Calculated properties

| Formula | Symmetry | System | measured | Functional | Remark | Result |
|---|---|---|---|---|---|---|
| Cd3STe2 | #139 | - | - | PET-OMat-S (machine-learned potential) | - | volume per atom 26.7 Å3/atom |
| WMoO6 | #51 | -1% (100) biaxial strain | - | DFT (PBE) | - | volume per atom 14.2 Å3/atom |
| Si3N4 | #227 | keeping the Ge3N4 lattice | unstrained Si3N4 (Fd-3m): band gap = 5.05 eV | HSE06@PBE | - | computed smallest direct gap 4.088 eV |
| CsKFCl | P4/mmm | - | - | PET-MAD-S 1.6 (machine-learned potential) | - | second-order elastic constant C44 5.62 GPa; ν (Hill average) 0.292; longitudinal sound velocity vl (polycrystalline) 3.272 km/s; transverse sound velocity vt of the polycrystalline aggregate 1.773 km/s; elastic Debye temperature θD 183.9 K |
| Mn3Fe3Pb2 | #187 | keeping the Mn3Fe3Sn2 lattice | - | DFT-LDA | - | DOS within ~0.2 eV of EF 0.864 states/eV per atom; spin polarization near EF 33.79 %; largest local magnetic moment (spin contribution) 1.731 μB |
| Rb2Ni3SnF12 | #166 | - | - | PBE+U | - | computed gap between occupied and unoccupied bands at the sampled k-points (may overestimate the band gap, reported as 0 below 0.1 eV) 3.03 eV |
| cubic perovskite PbSnO3 | Pm-3m | - | - | DFT (r2SCAN) | - | Voigt–Reuss–Hill shear modulus 94.57 GPa; Young's modulus (Voigt–Reuss–Hill average) 240.9 GPa; second-order elastic constant C11 317.8 GPa; second-order elastic constant C12 107.2 GPa; second-order elastic constant C44 88.03 GPa |
| VTiSi | F-43m | - | - | DFT (PBEsol) | - | DOS within ~0.2 eV of EF 1.089 states/eV per atom; average Fermi velocity 3.219 10⁵ m/s; spin polarization near EF -29.84 %; largest local magnetic moment (spin contribution) 2.207 μB |
| MnFeCoNi | #156 | - | - | MACE-MPA-0 (machine-learned potential) | without LO-TO splitting | top zone-centre optical mode 243 1/cm |
| SnGeTi2O8 | #143 | external pressure of 3 GPa | - | PBEsol+U | - | hole effective mass mh* harmonically averaged over directions 3.005 m₀ |
| K2AgBi | #63 | +0.75% [100] uniaxial strain | - | DFT (PBE) | - | computed smallest direct gap 0.909 eV |
| MgZnO2 | #160 | - | Mg0.5Zn0.5O (alloy): band gap = 4.5 eV (film) | DFT (PBE) | - | computed band-gap energy 1.62 eV |
| orthorhombic LaTiO3 | - | - | a = 5.607, b = 7.918, c = 5.625 Å (orthorhombic GdFeO3-type perovskite, 298 K, Pnma setting, diffraction, on the paper's own axes) | DFT (PBE) | - | crystal density 6.234 g cm⁻³; mean nearest-neighbor separation 2.113 angstrom; unit cell dimension a 5.663 angstrom; b lattice parameter 7.923 angstrom; c 5.575 angstrom; avg. NN distance at the Ti site (6 neighbors) 2.027 angstrom |
| C | - | sheet, -3% uniaxial strain along a shortest lattice vector | - | DFT-LDA | - | E(ε) − E(0) 27.06 meV per atom; uniaxial membrane stress (negative in compression) -11.29 N/m |
| CsRbOs4O12 | #119 | -3% (001) biaxial strain | - | MACE-MPA-0 (machine-learned potential) | doubtful | E(ε) − E(0) 16.14 meV per atom; average in-plane stress (tensile positive) -5.905 GPa |
| Ca2NbSnO6 | I4/m | at 2.5 GPa | - | DFT (PBEsol) | - | volume per atom 12.5 Å3/atom |